[PBEsol] trigonal AlGa2N3 (space group P3m1, no. 156), -1.6% (10-10) biaxial strain: unit cell dimension c = 15.12 Å, ρ = 5.330 g/cc, average nearest-neighbor distance ⟨dNN⟩ = 1.905 Å, minimum first-shell distance around N = 1.877 Å, first-shell N bond distance (max.) = 1.941 Å, lattice strain Δd/d0 of the (10-10) planes = 1.056 %
[SevenNet-l3i5 (machine-learned potential)] MnRu3B2C2 (space group P-6m2): wavenumber of the lowest-lying optical phonon at the Brillouin zone centre (negative if imaginary) = -237.7 cm⁻¹
[EAM (force field)] B2 CuZr, -1% (111) biaxial strain: mean atomic volume = 16.5 Å³ per atom
[TPSS] monoclinic AlGaIn2N4 (space group Cm, no. 8), applied [010]–[100] shear of +1.5%: electron band mass = 0.09 m0
[PBEsol] orthorhombic BaO6PbSn2 (space group Pmm2, no. 25): electron band mass = 0.23 m0
[PET-OMAD-S+D3(BJ) (machine-learned potential)] Ga5P3As2 (space group Imm2): Debye temperature (elastic) = 361.0 K
[PBE] GeBi2S2Te2 (space group I-4m2), at 2 GPa: unit-cell parameter a = 5.939 Å, unit cell dimension c = 10.94 Å, ρ = 6.974 g/cc, average nearest-neighbor distance ⟨dNN⟩ = 2.820 Å, minimum first-shell distance around Bi = 2.815 Å, first-shell Bi bond distance (max.) = 3.149 Å
[rev-vdW-DF2] rock salt HfN: mean atomic volume = 11.5 Å³ per atom; vs experiment: volume 11.53 Å³/atom (diffraction)
[rVV10] trigonal Cr2Pb2Te5 (space group P-3m1, no. 164): ρ = 7.162 g/cc, average nearest-neighbor distance ⟨dNN⟩ = 2.946 Å, unit-cell parameter a = 4.208 Å, unit cell dimension c = 17.48 Å, mean distance between the chromium site and the 6 closest atoms = 2.822 Å
[PET-OMat-S (machine-learned potential)] In2AlP3 (space group P3m1): mean atomic volume = 24.5 Å³ per atom
[GFN1-xTB (tight binding)] rhombohedral Al4As3Sb (space group R3m, no. 160) (remark: without LO-TO splitting): highest-frequency Γ mode without LO–TO splitting = 404 cm⁻¹
[r2SCAN] W: mean atomic volume = 16.0 Å³ per atom; vs experiment: volume 15.85 Å³/atom (298 K, diffraction)
[LDA] NbSeTe, ultrathin sheet (remark: doubtful: it includes the strain energy of another functional's geometry): ΔEf = -0.58 eV atom⁻¹
[PBEsol+U] trigonal O2Ti (space group P3221, no. 154), +2.4% (11-20) biaxial strain: calculated lowest direct band-gap energy E_dir = 3.740 eV; vs experiment: unstrained O2Ti (anatase, I41/amd): smallest direct gap 3.5 eV
[SevenNet-0 (machine-learned potential)] B2 AgCd: mean atomic volume = 19.7 Å³ per atom; vs experiment: volume 18.46 Å³/atom (diffraction)
[PW91] hexagonal CdIn (space group P-6m2, no. 187): calculated band gap = 0.00 eV